1. NaGaH4 (Cmcm, no. 63): DFT-r2SCAN net spin moment 0.00 Bohr magnetons per atom
2. Mn3RuSnSb3 (C2/c, no. 15): DFT-r2SCAN maximum atomic magnetic moment μ_max 3.77 μB, saturation magnetic polarisation Js 0.76 T, unsigned degree of spin polarisation at EF 15 %, energy of the lowest non-ferromagnetic order relative to the ferromagnetic state 51.8 meV per magnetic atom
3. LuCo4B4 (P4_2/nmc, no. 137): DFT-r2SCAN unsigned degree of spin polarisation at EF 40 %
4. PtAu7In2 (Pm, no. 6): DFT-r2SCAN net spin moment 0.00 Bohr magnetons per atom
5. rock-salt AgCl (Fm-3m): DD-RSH-CAM with spin-orbit coupling calculated Eg 3.58 eV; vs lab value: band gap = 3.0 eV
6. FrKAu2Cl6 (I-4m2, no. 119): HSEsol net spin moment 0.00 Bohr magnetons per atom
7. FeAlO2(OH)2 (Fdd2, no. 43): r²SCAN+U net spin moment 0.00 Bohr magnetons per atom
8. Ba2Ag2NiO2Se2 (I4/mmm, no. 139), transition: Néel: r²SCAN fit to orders, Monte Carlo antiferromagnetic ordering temperature T_N by total-energy mapping 145 K
9. LaSb(BO3)2 (P-1, no. 2): DFT-PBE calculated min. direct gap 3.82 eV
10. Cs3Mo5S10F3 (P-1, no. 2): r²SCAN+rVV10 formation energy per atom -1.50 eV atom⁻¹
11. Co2FeSbO6 (R3, no. 146): the learned potential PET-OMATPES, at its own relaxed structure and not DFT's MLIP-relaxed volume 10.58 Å³ per atom, formation energy from a machine learning potential at its own optimized geometries -1.405 eV atom⁻¹, MLIP energy above competing phases (MLIP-relaxed structures) 29 meV/atom
12. ordered CsIn0.5Al0.5H3 (Fm-3m, no. 225): DFT-HSE06 calculated Eg 1.12 eV
13. MoGeAs (Immm, no. 71): the learned potential PET-MAD, at its own relaxed structure and not DFT's MLIP-relaxed volume 17.20 Å³ per atom, formation energy from a machine learning potential at its own optimized geometries -0.072 eV atom⁻¹, MLIP energy above competing phases (MLIP-relaxed structures) 149 meV/atom
14. CsAs4O6Cl (P6/mmm): the Wannier-Mott model (on r²SCAN's masses and permittivity) Wannier–Mott exciton Rydberg energy Ry* 0.607 eV, exciton radius in the hydrogenic Wannier-Mott model 3.4 Å
15. Rb2AuICl3 (Cmmm, no. 65): DFT-HSE06 calculated Eg 0.91 eV
16. Zr3Pt4Sb4 (I-42m, no. 121): DFT-HSE06 calculated min. direct gap 1.90 eV
17. NpPt2Si2 (P4/nmm): DFT-r2SCAN (remark: the magnetic order is undecided) maximum atomic magnetic moment μ_max 3.71 μB, saturation magnetic polarisation Js 0.00 T, unsigned degree of spin polarisation at EF 0.0 %, energy of the lowest non-ferromagnetic order relative to the ferromagnetic state -1 meV per magnetic atom
18. EuAu3 (Cmcm, no. 63): DFT-r2SCAN net spin moment 0.00 Bohr magnetons per atom
19. ZrBe4C3 (R-3m): DFT-PBE formation energy per atom -0.34 eV atom⁻¹
20. ZnSeO3 (R-3, no. 148): r²SCAN+rVV10 net spin moment 0.00 Bohr magnetons per atom
21. Gd2Pd2Pt5 (C2, no. 5): DFT-r2SCAN formation energy per atom -0.88 eV atom⁻¹
22. CaRh6As4 (P-6m2): DFT-r2SCAN formation energy per atom -0.72 eV atom⁻¹
23. NiFeIO6 (P4_2nm, no. 102): r²SCAN+U formation energy per atom -0.98 eV atom⁻¹
24. RhVO4 (P2_1, no. 4): DFT-r2SCAN density ρ 5.96 g/cm³, formation energy ΔEcp relative to the most competing phases -41 meV/atom, cohesion energy 5.43 eV atom⁻¹